Benchmark for wurtzite CuI (P63mc)

Lattice constant c. Measurements give 7.09 Å (diffraction). Calculations give 6.95 Å with r²SCAN+D3(BJ), 6.903 Å with DFT-PBEsol, 6.95 Å with PBE+D3(BJ), 6.994 Å with DFT-r2SCAN and 7.058 Å with DFT-PBE.

Lattice constant a. Experiment gives 4.31 Å (β (wurtzite), high-temperature phase, stable 402-440 C, high-temperature X-ray diffraction). Calculations give 4.288 Å with DFT-PBE, 4.206 Å with PBE+D3(BJ), 4.211 Å with r²SCAN+D3(BJ), 4.19 Å with DFT-PBEsol and 4.244 Å with DFT-r2SCAN.

Volume. Experiment gives 28.51 Å³/atom (diffraction). Calculations give 27.32 Å³/atom with DFT-r2SCAN, 26.68 Å³/atom with WC, 27.97 Å³/atom with PBE+D3, 25.56 Å³/atom with DFT (LDA), 28.26 Å³/atom with DFT-HSE06, 27.87 Å³/atom with SevenNet-l3i5 (machine-learned potential), 28.12 Å³/atom with DFT-PBE, 27.61 Å³/atom with PBE+D4, 26.46 Å³/atom with PBEsol+U, 26.67 Å³/atom with r²SCAN+D3(BJ), 27.03 Å³/atom with PBE+D3(BJ), 26.24 Å³/atom with DFT-PBEsol, 26.8 Å³/atom with MS2 and 28.18 Å³/atom with MACE-MPA-0 (machine-learned potential).